AgTl (P4/mmm) by r²SCAN (remark: doubtful: it relaxed to a cell whose proportions differ from the given one's by over 8%) => elastic Debye temperature 46.56 K
SiGeO4 (Cmmm) by PBEsol => elastic Debye temperature 905.4 K
titanium dioxide (P3221) by PET-MAD-S 1.6 (machine-learned potential) => elastic Debye temperature 324.3 K; vs experiment: TiO2 (rutile, P42/mnm): Debye temperature 752 K (350 to 700 K, calorimetric, average from high-temperature heat capacity, heat capacity Debye fit)
CsKCdSe2 (P-4m2) by PBEsol => elastic Debye temperature 146.1 K
GeSiS2Se2 (C2) by LDA => elastic Debye temperature 236.8 K
GaAlP2 (P-4m2) by LDA => elastic Debye temperature 475.0 K
Co (Fm-3m) by r²SCAN => elastic Debye temperature 524.6 K; vs experiment: Debye temperature 410 K (cubic)
Al2PAs (P3m1) by PBEsol => elastic Debye temperature 434.9 K
Ga3P2As (Imm2) by GFN1-xTB (tight binding) => elastic Debye temperature 341.9 K
InTe (P63/mmc) by PBE+D3(BJ) => elastic Debye temperature 202.1 K; vs experiment: InTe (I4/mcm): Debye temperature 169 K (single crystal, calorimetric, T^3 term of the specific heat)
InGa2N2As (Imm2) by PET-MAD-S 1.6 (machine-learned potential) => elastic Debye temperature 349.4 K
ZrTaCN (P4/mmm) by PBEsol => elastic Debye temperature 619.3 K
Ag2CaO2 (C2/c) by revPBE => elastic Debye temperature 193.3 K
LaYAl2O6 (P-3m1) by PBEsol => elastic Debye temperature 512.1 K
cubic tin dioxide (Pa-3) by PBEsol => elastic Debye temperature 557.8 K; vs experiment: SnO2 (P42/mnm): Debye temperature 570 K
Ti2N2O (I4/mmm) by PBE => elastic Debye temperature 511.8 K